First-principles data

compound; space group; system; functional; remark; result; experiment
Mn3Co4Fe3; P3m1; -; optB86b-vdW; -; computed band gap 0.00 eV; -
La2HfRh4Sn3; P-4m2; -; PET-MAD-S 1.6 (machine-learned potential); -; heat of formation -0.84 eV per atom; -
SrGeBr6; Fm-3m; -; GW (G₀W₀@r²SCAN); -; computed band gap 2.70 eV; -
PtCoMnHf; Pmmm; -; BLYP; -; volume 15.5 Å^3/atom; -
ordered K2PtTe1.5Se0.5; Cm; (100) in-plane biaxial strain of -0.8%; DFT (r2SCAN); -; "hole eff. mass (directional harmonic avg.) 1.417 m_0; strain energy Es 0.868 meV/atom; direction-averaged in-plane stress σip (positive for tension) -0.535 GPa"; -
Pd6MnTi; P4/mmm; 10 GPa; hybrid DFT (HSE06); -; magnetic moment per atom 0.57 μB/atom; -
Al5CrTi6; P2/m; -; MACE-MPA-0 (machine-learned potential); -; "VRH shear modulus G 55.13 GPa; VRH-averaged elastic modulus E 144.4 GPa; Poisson's ratio from the Hill-averaged bulk and shear moduli 0.309; polycrystalline longitudinal elastic wave velocity vl 6.958 km s⁻¹; transverse acoustic velocity vT in polycrystalline form 3.655 km s⁻¹; Debye temperature from elastic constants 484.0 K"; -
Ir3FeNb4; I4/mmm; -; DFT (r2SCAN); -; "elastic modulus C33 415.5 GPa; elastic modulus C44 105.3 GPa; Poisson's ratio from the Hill-averaged bulk and shear moduli 0.366; polycrystalline longitudinal elastic wave velocity vl 5.175 km s⁻¹; transverse acoustic velocity vT in polycrystalline form 2.378 km s⁻¹; Debye temperature from elastic constants 320.2 K"; -
B2 VRu; Pm-3m; at 12 GPa; vdW-DF-cx; -; volume 12.8 Å^3/atom; VRu (Pm-3m) at ambient pressure: volume 13.37 Å³/atom (diffraction)
BiPbAg4; F-43m; -; hybrid DFT (HSE06); without LO-TO splitting; highest optical phonon frequency at Γ 192 cm-1; -
CuGdGe; P63/mmc; -; DFT (r2SCAN); -; magnetic moment per atom 2.36 μB/atom; -
Zn3SSe2; P3m1; -; evGW0@r²SCAN; -; computed lowest direct bandgap 2.833 eV; -
Ni2PdWGe2; P4mm; +2.25% shear deformation between [110] and [001]; hybrid DFT (HSE06); -; "density of electronic states g(E) within roughly 0.2 eV on either side of the Fermi level 0.444 states/eV per atom; strain energy Es 1.298 meV/atom; shear component of the stress tensor 1.382 GPa"; -
SrCoAl2; Cmcm; -; DFT (r2SCAN); -; volume 20.8 Å^3/atom; -
Pb2ZnGe2O7; P-421m; at 9 GPa; DFT (r2SCAN); -; computed lowest direct bandgap 2.567 eV; -
cubic TiLaO3; -; 8 GPa; DFT (PBEsol); -; volume 11.5 Å^3/atom; TiLaO3 (Pm-3m) at ambient pressure: volume 12.05 Å³/atom (diffraction)
CdAgCuGeSe2Te2; P1; -; DFT (r2SCAN); -; heat of formation -0.30 eV per atom; -
Na3PO4; I-42m; on the lattice of Ag3PO4; OFR2; -; computed lowest direct bandgap 3.700 eV; -
CuFeSb2O6; R3; -; DFT (r2SCAN); doubtful: the cells may be in different spin or electronic states, so their differences needn't come from the stated change; "reflectivity at 589 nm 18.11 %; index of refraction at 589 nm 2.446; imaginary part of the refractive index at 589 nm 0.271; index of refraction at 193 nm 1.914; imaginary part of the refractive index at 193 nm 1.078"; -
GaMnPd2; Fm-3m; -; optB86b-vdW; -; magnetic moment per atom 1.03 μB/atom; -
VNb2N3; Cm; -1.2% [100] uniaxial strain; MACE-MPA-0 (machine-learned potential); -; volume 10.1 Å^3/atom; -
Bi2MgO6; P-421m; -; HLE17; -; computed band gap 0.00 eV; Bi2MgO6 (phase not stated): band gap 1.8 eV (approximate, n-type conductor)
rocksaline WMgN2; -; -; PET-OMat-S (machine-learned potential); -; "elastic modulus C44 159.3 GPa; Poisson's ratio from the Hill-averaged bulk and shear moduli 0.202; polycrystalline longitudinal elastic wave velocity vl 7.202 km s⁻¹; transverse acoustic velocity vT in polycrystalline form 4.401 km s⁻¹; Debye temperature from elastic constants 674.2 K"; -
La4GeAsTe2; P2/m; -0.5% biaxial strain in the (010) plane; hybrid DFT (HSE06); -; computed band gap 0.00 eV; -